Computed values

LDA predicts that rock-salt indium nitride in Fm-3m, no. 225 ([111] axis strained uniaxially by +0.5%) has a cell volume per atom of 12.4 Å^3/atom. Experiment gives unstrained InN (P63mc) a volume of 15.39 Å³/atom (diffraction). MACE-MPA-0 (machine-learned potential) gives Ti3MoN2 in Imma a VRH shear modulus G of 79.32 GPa, an E<sub>Hill</sub> of 213.7 GPa, a Voigt-Reuss-Hill Poisson ratio ν<sub>VRH</sub> of 0.347, a polycrystalline longitudinal sound velocity of 7.479 km/s, a polycrystalline transverse sound velocity of 3.623 km/s and a Debye temperature derived from elastic moduli of 525.8 K. GGA-PBEsol gives CdZn<sub>2</sub>S<sub>3</sub> in P3m1, no. 156 ((11-20) plane strained biaxially by +2.4%, remaining dimensions unchanged) an avg. NN distance r<sub>NN</sub> of 2.386 Å, a minimum distance from S to its nearest neighbors of 2.350 Å and a maximum first-shell S–neighbour separation r<sub>max</sub> of 2.561 Å. r²SCAN predicts that SrMgPt<sub>2</sub>Al in I-4m2, no. 119 has a lowest ω<sub>opt</sub>(Γ) (< 0 if imaginary) of 92.96 cm^-1. GGA-PBEsol predicts that Si in Ia-3 (-1.6% biaxial strain in the (001) plane) has a cell volume per atom of 17.6 Å^3/atom. In the lab, unstrained Si (Ia-3) shows a volume of 18.26 Å³/atom (diffraction). r²SCAN gives YNiCuSi<sub>2</sub> in I-4m2, no. 119 a room-temperature resistivity of 10.6 uOhm cm. HSE06+D3(BJ) predicts that SbS<sub>2</sub> in C2/m, no. 12 (+0.5% isotropic strain within the (001) plane) has a lowest ω<sub>opt</sub>(Γ) (< 0 if imaginary) of 35.68 cm^-1. rev-vdW-DF2 predicts that B<sub>3</sub>N<sub>2</sub>P in I-4m2, no. 119 (under an applied pressure of 20 GPa) has a calculated smallest valence-to-conduction band gap at the same k-point of 1.621 eV. r²SCAN gives Sr<sub>2</sub>SnO<sub>2</sub>Se<sub>2</sub> in C2/m, no. 12 (remark: doubtful) a CBM effective mass of 0.29 m₀. GGA-PBEsol predicts that zirconium monophosphide (ZrP) in Fm-3m, no. 225 has an incompressibility of 147 GPa. MACE-MPA-0 (machine-learned potential) gives NbVW2 in Fm-3m (remark: without LO-TO splitting) a highest phonon wavenumber at q = 0 (without LO–TO splitting) of 250 cm^-1. PET-MAD-S 1.6 (machine-learned potential) predicts that PtPd in P-6m2, no. 187 has a cell volume per atom of 15.2 Å^3/atom. GGA-PBEsol gives La<sub>3</sub>YSc<sub>2</sub>Se<sub>3</sub>S<sub>3</sub> in Cm, no. 8 an incompressibility of 87 GPa. MS2 predicts that Sr<sub>2</sub>SnI<sub>6</sub> in C2/m, no. 12 has a calculated smallest valence-to-conduction band gap at the same k-point of 2.661 eV. GGA-PBEsol predicts that yttrium oxyorthogermanate (Y<sub>2</sub>GeO<sub>5</sub>) in Cmc2<sub>1</sub>, no. 36 (remark: doubtful) has a harmonic mean of the directional hole effective masses of 1.673 m₀. GGA-PBEsol predicts that Zn3CdS2Se2 in Cm has a calculated band gap E<sub>g</sub> of 1.29 eV.